monoclinic KYbSiS4 in No. 4 | revTPSS | formation enthalpy -1.37 eV atom⁻¹
trigonal Cs3Sb2I9 in No. 164 | r2SCAN | formation enthalpy -1.04 eV atom⁻¹
orthorhombic perovskite SmScO3 | SCAN | formation enthalpy -3.85 eV atom⁻¹
orthorhombic Cs2MgSn3Se8 in No. 19 | PBEsol | formation enthalpy -0.72 eV atom⁻¹
hexagonal Lu5Ge3 in No. 193 | PBEsol | formation enthalpy -0.82 eV atom⁻¹ [experiment: formation enthalpy -745 kJ/mol (give or take 0.023, at 298 K)]
brownmillerite-type Ca2Fe2O5 | r2SCANh | formation enthalpy -2.50 eV atom⁻¹ [experiment: formation enthalpy -511.3 kcal/mol (298 K)]
monoclinic ZnAs2 in No. 14 | MS2 | formation enthalpy -0.14 eV atom⁻¹ [experiment: formation enthalpy -7.6 kcal/mol (298 K)]
rock-salt SrS in No. 225 | MS2 | formation enthalpy -2.31 eV atom⁻¹ [experiment: formation enthalpy -472.4 kJ/mol (298 K)]
orthorhombic KCN in No. 59 | r2SCAN | formation enthalpy -0.38 eV atom⁻¹ [experiment: KCN (Fm-3m): formation enthalpy -113 kJ/mol (298 K)]
CaZnOS in P63mc | LAK | formation enthalpy -2.13 eV atom⁻¹
FeB-type MnB in No. 62 | PBEsol | formation enthalpy -0.51 eV atom⁻¹ [experiment: formation enthalpy -75.3 kJ/mol (orthorhombic, 298.15 K)]
Ba2GdInTe5 in Cmc21 | PBEsol | formation enthalpy -1.31 eV atom⁻¹
Ti2GaN MAX phase | PBEsol | formation enthalpy -1.34 eV atom⁻¹
trigonal Cs2HfF6 in No. 164 | RPBE | formation enthalpy -3.37 eV atom⁻¹
RhGe in Pnma | LAK | formation enthalpy -0.52 eV atom⁻¹ [experiment: formation enthalpy -110 kJ/mol (by direct synthesis calorimetry)]
RbAuCl4 in C2/c | optB86b-vdW | formation enthalpy -1.12 eV atom⁻¹ [experiment: formation enthalpy -614 kJ/mol, or -1.06 eV/atom (isoperibol solution calorimetry)]
orthorhombic Cs2CrO4 in No. 62 | r2SCAN | formation enthalpy -2.15 eV atom⁻¹ [experiment: formation enthalpy -1429 kJ/mol (orthorhombic)]
tetragonal Pt2Si | vdW-DF3-opt2 | formation enthalpy -0.68 eV atom⁻¹ [experiment: formation enthalpy -213 kJ/mol, or -0.737 eV/atom (298 K)]
triclinic BaZnP2O7 in No. 2 | r2SCAN0 | formation enthalpy -2.71 eV atom⁻¹
AlB2-type TiB2 in No. 191 | vdW-DF-cx | formation enthalpy -1.12 eV atom⁻¹ [experiment: formation enthalpy -323.9 kJ/mol]
orthorhombic BiPS4 in No. 73 | r2SCAN+rVV10 | formation enthalpy -0.39 eV atom⁻¹
B20 PtAl | HSE06+D3 | formation enthalpy -1.24 eV atom⁻¹ [experiment: formation enthalpy -199.9 kJ/mol (quoted from the de Boer and Pretorius compilations)]
zinc-blende BeSe in No. 216 | r2SCAN+rVV10 | formation enthalpy -0.94 eV atom⁻¹
rhombohedral LiNO3 in No. 167 | r2SCANh | formation enthalpy -1.01 eV atom⁻¹ [experiment: formation enthalpy -0.999 eV/atom (298 K)]
Heusler Rh2CuSn | r2SCAN0 | formation enthalpy -0.59 eV atom⁻¹
CdCl2-type NiCl2 | r2SCAN+D4 | formation enthalpy -1.11 eV atom⁻¹ [experiment: formation enthalpy -75 kcal/mol (298 K)]
dolomite CaMg(CO3)2 | vdW-DF2 | formation enthalpy -2.36 eV atom⁻¹ [experiment: formation enthalpy -2326.3 kJ/mol (298.15 K)]
2H-MoSe2 in P63/mmc | rVV10 | formation enthalpy -0.58 eV atom⁻¹ [experiment: formation enthalpy -234.2 kJ/mol, or -0.8091 eV/atom (powder, 298.15 K, fluorine-combustion calorimetry)]
Th2Se5 in Pbcn | HSEsol | formation enthalpy -1.79 eV atom⁻¹
hemimorphite (Zn4Si2O7(OH)2·H2O) | r2SCAN+D3 | formation enthalpy -1.89 eV atom⁻¹ [experiment: formation enthalpy -3865 kJ/mol for Zn4Si2H4O10 (298.15 K, melt solution calorimetry)]
monoclinic BaGa4Se7 in No. 7 | LDA | formation enthalpy -0.85 eV atom⁻¹
hexagonal Lu5In3 in No. 193 | BEEF-vdW, with its ensemble's spread | formation enthalpy -0.29 eV atom⁻¹